Simulation summary

B3LYP gives CaMnS2O8 (space group C2/m, #12) a shear modulus (Hill average) of 31.60 GPa, a Young's modulus (Hill average) of 79.61 GPa, a largest spin moment on one atom of 4.418 μB, a Poisson's ratio (Hill average) of 0.260, a longitudinal speed of sound in a polycrystal of 5.750 km/s and a transverse speed of sound in a polycrystal of 3.277 km/s.
r2SCAN+D4 predicts that La2GaTe (space group Cmcm, #63) has a formation energy of -1.25 eV per atom.
SCAN predicts that CuAu-ordered Ga2AsSb (space group P-4m2) has a formation energy of -0.23 eV per atom.
r2SCAN predicts that RbCsZn2P2 (space group P-3m1, #164) has a volume of 27.2 Å³ per atom.
r2SCAN predicts that Au4Al3 (space group I4/mmm, #139) (sheared by +3.6% between the [110] and [001] axes) (remark: without LO-TO splitting) has a highest zone-center phonon of 349 cm⁻¹.
TPSS predicts that CsCl-type CaPd has a density of states within about 0.4 eV of the Fermi level of 0.379 states/eV per atom.
r2SCAN gives RbLa2TlSe4 (space group P-6m2, #187) (using the RbY2TlSe4 cell parameters) a lowest optical phonon at the zone centre (negative if imaginary) of 39.40 cm⁻¹, a mean electronic relative permittivity of 6.143, a long-wavelength refractive index (mean over directions) of 2.478 and a birefringence (extraordinary less ordinary index) of -0.130.
In the lab, TlAsS2 (P21/c) shows a volume of 25.73 Å³/atom (diffraction). MACE-MPA-0 (machine-learned potential) gives TlAsS2 (space group R3m) a volume of 23.8 Å³ per atom.
r2SCAN gives NaAgCaPbCl6 (space group R3, #146) a formation energy of -1.77 eV per atom.
HISS+SOC predicts that Pb3CdTe4 (space group Pmmm, #47) (ε_biax = -1% in the (001) plane) has a volume of 32.1 Å³ per atom.
HSE06 predicts that ScGeO (space group P4/nmm) has a calculated band gap of 0.00 eV.
r2SCAN+rVV10 gives HfFe5 (space group F-43m, #216) (pressurized to 7.5 GPa) a density of states within about 0.2 eV of the Fermi level of 0.375 states/eV per atom, a spin polarisation near the Fermi level of -31.21 % and a largest spin moment on one atom of 3.012 μB.
r2SCAN+D3(BJ) gives InGaSeTe (space group P3m1, #156) (ε_biax = -1.5% in the (0001) plane, all other strains zero) an energy relative to the unstrained cell of 4.034 meV/atom and a mean in-plane stress, positive in tension of -1.480 GPa.
MACE-MPA-0 (machine-learned potential) gives Be2Mg2Se3Te (space group R3m) (+1% uniaxial strain along [1-100]) a volume of 23.6 Å³ per atom.
PBEsol gives MnHfF6 (space group R-3, #148) a bulk modulus of 19 GPa.
r2SCAN predicts that CaAgF4 (space group I4/mcm) has a volume of 13.7 Å³ per atom.
MACE-MPA-0 (machine-learned potential) gives CoRhIn2O8 (space group P-1) a bulk modulus of 117 GPa.
HSE06+D3(BJ) predicts that 3R-tantalum disulfide (space group R3m, #160) (ε_biax = -2% in the (0001) plane) has a calculated band gap of 0.00 eV.
HSE06 predicts that MnRu2Ga (space group R-3m) has a density of states within about 0.4 eV of the Fermi level of 0.492 states/eV per atom and a largest spin moment on one atom of 3.699 μB.
PBEsol gives Sc6Sn2C (space group Fm-3m) (remark: without LO-TO splitting) a highest zone-center phonon of 525 cm⁻¹.
PET-OMat-S (machine-learned potential) predicts that NaZnBi (space group P63mc, #186) has a volume of 25.6 Å³ per atom.
PBEsol predicts that In3AlAs2Sb2 (space group Cmm2, #35) has an elastic Debye temperature of 227.8 K.
PBEsol predicts that TlGa3Al2N6 (space group P3m1, #156) has a bulk modulus of 173 GPa.
LDA gives K4CuP2S8 (space group P-1, #2) a magnetic moment of 0.07 μB per atom.